DFT results

According to LAK, Cs2Cd2Br5Cl (I4/mmm) (remark: doubtful) has a hole conductivity effective mass (directional harmonic mean) of 1.201 m_e. According to r²SCAN, ordered K0.5Na1.5O (Imma, #74) (remark: doubtful) has a hole conductivity effective mass (directional harmonic mean) of 4.995 m_e. According to rVV10, a two-dimensional (2D) nanosheet of BSe (R3m, #160) (1L) has a hole conductivity effective mass (directional harmonic mean) of 0.217 m_e. According to GAM, Cs2ZnSnTe4 (I-42m, #121) has a hole conductivity effective mass (directional harmonic mean) of 0.599 m_e. According to HSE06+D3, Sb6Se4S2Te3 (P-1, #2) has a hole conductivity effective mass (directional harmonic mean) of 0.417 m_e. According to r2SCAN+D3(BJ), ordered Mg0.25Cd0.25Zn0.5O (I-4m2, #119) (remark: doubtful) has a hole conductivity effective mass (directional harmonic mean) of 0.687 m_e. At the TASK level, AuCoS2 (R-3m) shows a hole conductivity effective mass (directional harmonic mean) of 0.842 m_e. At the r²SCAN level, ordered Ba2Si0.5Ge0.5O4 (Pm, #6) (remark: doubtful) shows a hole conductivity effective mass (directional harmonic mean) of 7.108 m_e. At the r²SCAN level, Na2AgAuPb2Se4 (P-1, #2) shows a hole conductivity effective mass (directional harmonic mean) of 0.528 m_e and an excess enthalpy over a mechanical mixture of P2/c NaAuPbSe2 and P2/c NaAgPbSe2 of -2.706 meV/atom. At the r2SCAN+rVV10 level, SrGe2I6 (C2/m) (remark: doubtful) shows a hole conductivity effective mass (directional harmonic mean) of 1.189 m_e. According to rVV10, a two-dimensional (2D) nanosheet of ordered ScSBr0.5I0.5 (Pmm2, #25) (thickness of 2 layers) has a hole conductivity effective mass (directional harmonic mean) of 0.361 m_e. At the r²SCAN level, SrSiV2O8 (P-3, #147) (remark: doubtful) shows a hole conductivity effective mass (directional harmonic mean) of 1.844 m_e. According to BLYP, ordered GaP0.6As0.4 (Imm2, #44) has a hole conductivity effective mass (directional harmonic mean) of 0.157 m_e. At the LDA level, Rb2AsOF5 (I4mm, #107) (remark: doubtful) shows a hole conductivity effective mass (directional harmonic mean) of 2.681 m_e. At the r2SCAN+D3(BJ) level, In3Ga3SeTe5 (Cm) shows a hole conductivity effective mass (directional harmonic mean) of 0.391 m_e. At the r2SCAN+SOC level, ordered Cs0.5Rb0.5HCl2 (I422, #97) (remark: doubtful) shows a hole conductivity effective mass (directional harmonic mean) of 1.650 m_e. At the GGA-PBEsol level, AcLaTl2TeSe3 (Pm) shows a hole conductivity effective mass (directional harmonic mean) of 0.314 m_e, a polycrystalline shear modulus in the Voigt-Reuss-Hill approximation of 18.29 GPa, a Hill Young's modulus E_H of 46.87 GPa, a frequency of the highest optical mode at Γ in the computed cell of 143.7 cm-1, an excess enthalpy over a mechanical mixture of P2/m AcLaTl2Se4 and P2/m AcLaTl2Te4 of 2.744 meV/atom and a Poisson's ratio (Voigt–Reuss–Hill average) of 0.281. At the TM level, PbSnSTe (P2_1/m, #11) shows a hole conductivity effective mass (directional harmonic mean) of 0.128 m_e. At the r²SCAN level, ordered CdTe0.5Se0.5 (Pmc2_1, #26) shows a hole conductivity effective mass (directional harmonic mean) of 0.252 m_e. At the r²SCAN level, W3Mo2S7Se3 (Cm) shows a hole conductivity effective mass (directional harmonic mean) of 0.722 m_e. At the r²SCAN level, a sheet of GeSbTe (Pnna) (2 layers) (remark: doubtful) shows a hole conductivity effective mass (directional harmonic mean) of 0.896 m_e. At the GGA-PBEsol level, AlAsO4 (P21) (remark: doubtful) shows a hole conductivity effective mass (directional harmonic mean) of 3.334 m_e. At the r2SCAN+rVV10 level, scheelite-type SrCrO4 shows a hole conductivity effective mass (directional harmonic mean) of 2.894 m_e. Measurements on ZrS3 (P21/m) find a hole mass of 0.49 m_e (along a, nano-ARPES). According to LDA, ZrS3 (P21/m) has a hole conductivity effective mass (directional harmonic mean) of 0.659 m_e.